Calculated properties

| Crystal | Symmetry | System | measured | Theory | Result |
|---|---|---|---|---|---|
| Au-In compound AuIn | R-3m | - | - | DFT-PBEsol | lattice constant a 3.622 Å; lattice constant c 11.39 Å; density 12.01 g/cm³; mean distance to the nearest neighbour 2.824 Å |
| Zr-Au-Cu compound Zr$_6$Au$_2$Cu | C2/m | - | - | DFT-PBE | lattice constant a 13.90 Å; lattice constant b 4.634 Å; lattice constant c 6.252 Å; density 8.919 g/cm³; mean distance to the nearest neighbour 2.939 Å; β of the conventional cell 111.7 ° |
| Ta | Im-3m | - | a = 3.29 Å (bcc, 298 K), density = 16.7 g/cm³ | DFT-PBEsol | lattice constant a 3.284 Å; density 16.96 g/cm³; mean distance to the nearest neighbour 2.844 Å; shortest distance from Ta to another atom 2.844 Å |
| manganese iridium silicide Mn$_4$IrSi$_7$ | I-4m2 | - | - | DFT-PBE | lattice constant a 3.454 Å; lattice constant c 25.12 Å |
| MgSiPAs | R3m | biaxial ε$_∥$ = +1.5%, (0001) plane | - | DFT-PBEsol | lattice constant a 3.953 Å; lattice constant c 20.10 Å; density 2.900 g/cm³; mean distance to the nearest neighbour 2.360 Å; shortest distance from P to its first shell of neighbours 2.438 Å; longest distance from P to its first shell of neighbours 2.584 Å |
| SnGeSiO$_6$ | P2 | - | - | DFT (LDA) | lattice constant a 5.340 Å; lattice constant b 5.971 Å; lattice constant c 5.447 Å; density 3.433 g/cm³; mean distance to the nearest neighbour 1.688 Å; β of the conventional cell 118.5 ° |
| La3FeSnO8 | No. 63 | - | - | PBE+U | lattice constant a 6.104 Å; lattice constant b 17.71 Å; lattice constant c 7.411 Å |
| IrPtGeSi | Pmn2$_1$ | - | - | DFT-PBEsol | lattice constant a 3.599 Å; lattice constant b 5.501 Å; lattice constant c 6.095 Å; density 13.43 g/cm³; mean distance to the nearest neighbour 2.437 Å; shortest distance from Pt to its first shell of neighbours 2.452 Å |
| Cu$_2$BaPBr | I4mm | - | - | DFT-PBE | lattice constant a 4.146 Å; lattice constant c 14.45 Å; density 5.016 g/cm³; mean distance to the nearest neighbour 2.705 Å; shortest distance from P to its first shell of neighbours 2.233 Å; longest distance from P to its first shell of neighbours 2.233 Å |
| GaBNP | P-6m2 | biaxial ε$_∥$ = +2.4%, (0001) plane | - | PBE+D3(BJ) | lattice constant a 3.276 Å; lattice constant c 6.706 Å; density 3.344 g/cm³; mean distance to the nearest neighbour 1.891 Å; shortest distance from P to its first shell of neighbours 1.891 Å; longest distance from P to its first shell of neighbours 1.891 Å |
| hafnium niobium titanium silicide HfNbTi$_2$Si$_4$ | Pmmm | biaxial ε$_∥$ = -0.75%, (100) plane | - | DFT-PBEsol | lattice constant a 3.649 Å; lattice constant b 4.422 Å; lattice constant c 7.515 Å; density 6.565 g/cm³; mean distance to the nearest neighbour 2.592 Å; shortest distance from Hf to its first shell of neighbours 2.683 Å |
| orthorhombic PbBaO$_3$ | - | relaxed from Imma | a = 6.02, b = 6.063, c = 8.501 Å (orthorhombic distorted perovskite, ceramic, 300 K, Ibmm setting, X-ray powder diffraction, on the paper's own axes); PbBaO3 (perovskite type): density = 8.352 g/cm³ (X-ray cell volume) | DFT-PBEsol | lattice constant a 6.020 Å; lattice constant b 8.512 Å; lattice constant c 6.109 Å; density 8.330 g/cm³; mean distance to the nearest neighbour 2.270 Å; shortest distance from Pb to another atom 2.169 Å |
| GaAlNSb | Pc | ε_[001] = +0.5%, uniaxial | - | DFT-PBE | lattice constant a 6.568 Å; lattice constant b 7.893 Å; lattice constant c 5.779 Å; density 5.155 g/cm³; mean distance to the nearest neighbour 2.119 Å; shortest distance from N to its first shell of neighbours 1.904 Å |
| B$_2$NP | P-6m2 | - | - | rev-vdW-DF2 | lattice constant a 2.920 Å; lattice constant c 6.653 Å; density 2.252 g/cm³; mean distance to the nearest neighbour 1.686 Å |
| GaVC2 | P3m1 | +1% biaxial strain in the (0001) plane | - | DFT-PBE | lattice constant a 3.339 Å; lattice constant c 15.77 Å; density 4.732 g/cm³; mean distance to the nearest neighbour 1.942 Å; shortest distance from V to its first shell of neighbours 1.795 Å; longest distance from V to its first shell of neighbours 2.024 Å |
| Mo$_2$PS$_2$ | R-3m | P = 6 GPa | - | PBE+D3(BJ) | lattice constant a 3.079 Å; lattice constant c 26.99 Å; density 6.450 g/cm³; mean distance to the nearest neighbour 2.379 Å; shortest distance from S to its first shell of neighbours 2.340 Å; longest distance from S to its first shell of neighbours 2.340 Å |